Computed values

La3S4 (I-43d) by DFT-PBEsol -> aggregate shear modulus 37.5 GPa, isotropic Young's modulus 98.2 GPa, Poisson's ratio (polycrystalline average) 0.310, elastic stiffness c11 138 GPa, elastic stiffness c12 60.0 GPa, elastic stiffness c13 60.0 GPa
B2 thallium(I) bromide by LAK -> aggregate shear modulus 8.98 GPa, isotropic Young's modulus 24.0 GPa, Poisson's ratio (polycrystalline average) 0.336, elastic stiffness c11 40.6 GPa, elastic stiffness c12 16.2 GPa, elastic stiffness c13 16.2 GPa; vs experiment: shear modulus 8.9 GPa, Young's modulus 23 GPa, Poisson's ratio 0.33, C11 37.8 GPa (cubic, single crystal, 293 K), C12 14.58 GPa (cubic, single crystal, 298 K)
AlSb (F-43m) by RPBE -> aggregate shear modulus 28.9 GPa, isotropic Young's modulus 71.7 GPa, Poisson's ratio (polycrystalline average) 0.241, elastic stiffness c11 73.7 GPa, elastic stiffness c12 32.3 GPa, elastic stiffness c13 32.3 GPa; vs experiment: shear modulus 32.5 GPa (isotropic average), Young's modulus 79.4 GPa (zincblende, isotropic polycrystal average), Poisson's ratio 0.33 (zincblende), C11 87.69 GPa (zinc blende, 300 K), C12 44.27 GPa (single crystal, 300 K)
V2GeC (P63/mmc) by SCAN -> aggregate shear modulus 113 GPa, isotropic Young's modulus 285 GPa, Poisson's ratio (polycrystalline average) 0.265, elastic stiffness c11 314 GPa, elastic stiffness c12 134 GPa, elastic stiffness c13 154 GPa
forsterite (Mg2SiO4) (Pnma) by revTPSS -> aggregate shear modulus 78.7 GPa, isotropic Young's modulus 195 GPa, Poisson's ratio (polycrystalline average) 0.240, elastic stiffness c11 193 GPa, elastic stiffness c12 70.0 GPa, elastic stiffness c13 66.9 GPa; vs experiment: shear modulus 80.3 GPa (forsterite), Young's modulus 201.39 GPa (forsterite), Poisson's ratio 0.239 (orthorhombic, 293 K, polycrystal average from single-crystal data)
MnAl2O4 spinel (Fd-3m) by DFT (r2SCAN) -> aggregate shear modulus 82.7 GPa, isotropic Young's modulus 218 GPa, Poisson's ratio (polycrystalline average) 0.318, elastic stiffness c11 277 GPa, elastic stiffness c12 162 GPa, elastic stiffness c13 162 GPa; vs experiment: shear modulus 88.7 GPa (single crystal, Brillouin scattering), C11 271.3 GPa (single crystal, Brillouin scattering), C12 164.8 GPa (single crystal, Brillouin scattering)
trigonal magnesium bismuthide by MS2 -> aggregate shear modulus 16.2 GPa, isotropic Young's modulus 43.0 GPa, Poisson's ratio (polycrystalline average) 0.324, elastic stiffness c11 64.4 GPa, elastic stiffness c12 35.5 GPa, elastic stiffness c13 23.6 GPa; vs experiment: shear modulus 13.4 GPa (resonant ultrasound spectroscopy), Young's modulus 36 GPa (by resonant ultrasound spectroscopy)
hcp cadmium metal by r2SCANh -> aggregate shear modulus 29.0 GPa, isotropic Young's modulus 73.7 GPa, Poisson's ratio (polycrystalline average) 0.269, elastic stiffness c11 128 GPa, elastic stiffness c12 42.0 GPa, elastic stiffness c13 36.9 GPa; vs experiment: shear modulus 24.5 GPa (hcp (Mg type)), Young's modulus 62.6 GPa (hcp), Poisson's ratio 0.3 (isotropic), C11 115.8 GPa (hcp, single crystal), C12 39.7 GPa (single crystal, 298 K, adiabatic), C13 38.3 GPa
dicalcium cuprate (Immm) by r2SCAN+rVV10 -> aggregate shear modulus 73.7 GPa, isotropic Young's modulus 186 GPa, Poisson's ratio (polycrystalline average) 0.260, elastic stiffness c11 196 GPa, elastic stiffness c12 41.7 GPa, elastic stiffness c13 50.7 GPa
η-TiNi3 by r2SCAN+D3 -> aggregate shear modulus 113 GPa, isotropic Young's modulus 291 GPa, Poisson's ratio (polycrystalline average) 0.283, elastic stiffness c11 387 GPa, elastic stiffness c12 154 GPa, elastic stiffness c13 127 GPa
magnesium plumbide (Fm-3m) by BEEF-vdW -> aggregate shear modulus 21.3 GPa, isotropic Young's modulus 52.3 GPa, Poisson's ratio (polycrystalline average) 0.228, elastic stiffness c11 52.6 GPa, elastic stiffness c12 21.8 GPa, elastic stiffness c13 21.8 GPa; vs experiment: shear modulus 28.3 GPa, Young's modulus 68.2 GPa, Poisson's ratio 0.21, C11 71.7 GPa, C12 22.1 GPa
zirconium dodecaboride (Fm-3m) by BLYP -> aggregate shear modulus 202 GPa, isotropic Young's modulus 465 GPa, Poisson's ratio (polycrystalline average) 0.149, elastic stiffness c11 426 GPa, elastic stiffness c12 118 GPa, elastic stiffness c13 118 GPa; vs experiment: C11 443 GPa (low-temperature measurement), C12 129 GPa (low-temperature measurement)